{"compound": "orthorhombic MoSi8W3", "space_group": "Cmmm", "method": "r2SCAN meta-GGA", "a [Å]": 6.427, "b [Å]": 15.61, "c [Å]": 3.210, "crystal density [g/cm³]": 8.993, "mean nearest-neighbour (NN) spacing [Å]": 2.588}
{"compound": "rhombohedral Fe6Si", "space_group": "R-3m", "system": "no spin", "method": "r2SCAN meta-GGA", "mean atomic volume [Å³ per atom]": 10.3}
{"compound": "monoclinic vanadium dioxide (VO2)", "space_group": "P21/c", "method": "DFT (PBEsol)", "net magnetization [μB/atom]": 0.33}
{"compound": "monoclinic CdHgTe8Zn6", "space_group": "Cm", "method": "r2SCAN meta-GGA", "a [Å]": 30.01, "b [Å]": 4.386, "c [Å]": 7.587, "crystal density [g/cm³]": 5.932, "mean nearest-neighbour (NN) spacing [Å]": 2.671, "angle β between the conventional lattice vectors a and c [deg]": 104.6}
{"compound": "rhombohedral Al2Co3Ti2", "space_group": "R3m", "method": "EAM (force field)", "remark": "doubtful: it relaxed to a cell whose proportions differ from the given one's by over 8%", "second-order elastic constant C44 [GPa]": 41.71, "νH": 0.322, "longitudinal wave velocity of the polycrystalline aggregate [km s⁻¹]": 5.736, "vt (polycrystal) [km s⁻¹]": 2.939, "Debye temperature from elastic wave velocities [K]": 401.7}
{"compound": "PbGa2Se2Te2", "space_group": "Cccm", "method": "DFT (PBEsol)", "crystal density [g/cm³]": 6.322, "mean nearest-neighbour (NN) spacing [Å]": 2.604, "a [Å]": 6.504, "b [Å]": 10.94, "c [Å]": 11.22, "mean distance between the lead site and the 8 closest atoms [Å]": 3.280}
{"compound": "PbZn2O3", "space_group": "Immm", "method": "TASK", "theoretical smallest valence-to-conduction band gap at the same k-point [eV]": 2.952}
{"compound": "hexagonal Al3Nb2Pt", "space_group": "P63/mmc", "method": "rev-vdW-DF2", "electronic DOS in a window of about ±0.4 eV centered on the Fermi energy [states/eV per atom]": 0.429}
{"compound": "TaWSSe3", "space_group": "P-3m1", "system": "at 8 GPa", "method": "BEEF-vdW", "electronic DOS in a window of about ±0.4 eV centered on the Fermi energy [states/eV per atom]": 0.351}
{"compound": "cubic Co2FeSi", "space_group": "Fm-3m", "method": "r2SCAN meta-GGA", "electronic DOS in a window of about ±0.2 eV centered on the Fermi energy [states/eV per atom]": 0.149, "spin polarization near the Fermi level [%]": 81.11, "maximum site-projected spin moment [μ_B]": 3.186, "experimental value": "ordered moment 2.6 μB (L2_1 full Heusler, for Fe, 300 K, XMCD at L2)"}
{"compound": "Pb5S4Se", "space_group": "I4/m", "method": "PET-OMat-S (machine-learned potential)", "bulk modulus B0 [GPa]": 49}
{"compound": "orthorhombic GaN3ScY", "space_group": "Imm2", "system": "on the lattice of YScInN3", "method": "DFT (PBEsol)", "mean nearest-neighbour (NN) spacing [Å]": 2.221, "mean distance between the gallium site and the 6 closest atoms [Å]": 2.326}
{"compound": "hexagonal CCrGaV", "space_group": "P63mc", "method": "PBEsol+DMFT", "largest persistent d-electron local moment in the paramagnet [μ_B]": 0.287, "maximum equal-time d-shell moment [μ_B]": 1.937, "ratio of the quasiparticle effective mass to the band mass": 1.256}
{"compound": "trigonal BaCuO6Te", "space_group": "P-31m", "method": "MS-PBEl", "electronic DOS in a window of about ±0.4 eV centered on the Fermi energy [states/eV per atom]": 0.416}
{"compound": "tetragonal FO4SeTl3", "space_group": "I4/mcm", "system": "-1.2% uniaxial strain along [001]", "method": "r2SCAN meta-GGA", "average Poisson strain [%]": 0.501}
{"compound": "orthorhombic CdMnOS", "space_group": "Pmmn", "system": "spins up-up-down-down", "method": "DFT-LDA", "net magnetization [μB/atom]": 0.00}